compound & symmetry & case & functional & remark & result & observed \\
\hline
Co2NiPt7Cu6 & P1, triclinic & - & EAM (force field) & - & incompressibility 178 GPa & - \\
In3Ga3P2Sb4 & C222 & - & MACE-MPA-0+D3(BJ) (machine-learned potential) & - & volume per atom 28.4 Å^3/atom & - \\
TiTaCo2Al4 & P4mm, tetragonal & Ta-site vanadium, 1 in 4 & r²SCAN & - & a 3.822 Å; lattice parameter c 7.787 Å; average distance from the dopant site to its 12 nearest neighbors 2.690 Å; per-atom volume change ΔV/V0 -1.167 % & - \\
Co2AlSi2 & P-3m1, trigonal & Mg_Co, 1 in 12 & r²SCAN & - & a 3.950 Å; lattice parameter c 4.613 Å; average distance from the dopant site to its 11 nearest neighbors 2.616 Å; per-atom volume change ΔV/V0 3.590 % & - \\
Ag2B2S3Se & C2, monoclinic & As_S (site 2 of 2), 1 in 12 & MACE-MPA-0+D3(BJ) (machine-learned potential) & - & substitution energy E_sub 1.53 eV & - \\
NaCaClBr2 & Cmcm, orthorhombic & - & PET-OMat-S (machine-learned potential) & - & formation energy per atom -2.09 eV/atom & - \\
CaYCu2Ga4 & Amm2, orthorhombic & (110)-oriented surface, 8.9 Å film & r²SCAN & - & WF 3.29 eV & - \\
AlSb & P4_2/mnm, tetragonal & (100)-oriented surface, 11.2 Å film & r²SCAN & - & calculated bandgap energy 0.56 eV & bulk AlSb (sphalerite, F-43m): band gap 1.58 eV (300 K, indirect) \\
SrPb2B3P3O15 & C2, monoclinic & - & GGA-PBEsol & doubtful & electron effective mass m* 1.47 m₀ & - \\
TiV2Sn & P4_2/mmc, tetragonal & v_Ti^0, 32-atom cell & GGA-PBEsol & - & density of states within about 0.4 eV of the Fermi energy 1.328 states/eV per atom & - \\
RaSb2O6 & C2/m, monoclinic & - & r²SCAN & - & electron effective mass m* 0.39 m₀ & - \\
Ag9Cu & C2/m & - & HSE & - & calculated bandgap energy 0.00 eV & - \\
BaPtSi3 & I4mm, tetragonal & - & MS-PBEl & - & density of states within about 0.4 eV of the Fermi energy 0.319 states/eV per atom & - \\
langasite-type Sr3Fe3Si2NbO14 & - & - & optB86b-vdW+U & not the ground state & maximum local spin moment 4.327 μ_B & ordered moment 3.87 μB (for Fe, 1.8 K, neutron powder diffraction) \\
CsMnVCl6 & P312, trigonal & neutral native vanadium interstitial, 27-atom cell, from the pure elements & r²SCAN & doubtful: the run may have ended in a false, metastable or unconverged electronic or spin state & ΔEf -1.18 eV & - \\
BaSrIn2Al2Te8 & P422, tetragonal & - & r2SCAN+rVV10 & doubtful: it includes the strain energy of another functional's geometry & formation energy per atom -0.97 eV/atom & - \\
WCrB & Immm & - & r²SCAN & - & a 3.053 Å; lattice parameter b 4.644 Å; lattice parameter c 9.132 Å; volumetric mass density 12.65 g cm⁻³; mean distance to the closest neighbouring atom 2.098 Å; smallest interatomic separation 1.864 Å & - \\
BaOsCoO6 & P312, trigonal & (11-20)-oriented surface, 5.1 Å film & r²SCAN & - & surface energy 0.54 J m-2 & - \\
RbUCuS3 & Cmcm, orthorhombic & Se_S (5-fold site), 1 in 18 & GGA-PBEsol & - & a 3.900 Å; lattice parameter b 14.52 Å; lattice parameter c 10.12 Å; mean dopant–nearest-neighbour distance 2.413 Å; per-atom volume change ΔV/V0 0.484 % & - \\
Pd3Ni4Ge4 & Imm2, orthorhombic & Al_Ge (9-fold site), 1 in 12 & r2SCAN+SOC & doubtful: it includes the strain energy of another functional's geometry & substitution energy E_sub -0.75 eV & - \\
AgInS2 & Pmn2_1, orthorhombic & (100)-oriented surface, 4.1 Å film & GGA-PBEsol & - & ionization energy 5.43 eV & - \\
LaTaGe & P4/nmm, tetragonal & (100)-oriented surface, 6.1 Å film & HSEsol & - & density of states within about 0.2 eV of the Fermi energy 0.869 states/eV per atom & - \\
Ru5Co2 & R-3m, rhombohedral & (11-20)-oriented surface, 5.3 Å film & PET-OMat-S (machine-learned potential) & - & surface energy 2.54 J m-2 & - \\
U2N2Te & I4/mmm, tetragonal & O_N, 1 in 10 & r²SCAN & - & density of states within about 0.4 eV of the Fermi energy 0.677 states/eV per atom; spin polarisation in the vicinity of the Fermi level 99.46 %; total magnetization of the cell 21 μ_B; maximum local spin moment 2.121 μ_B & - \\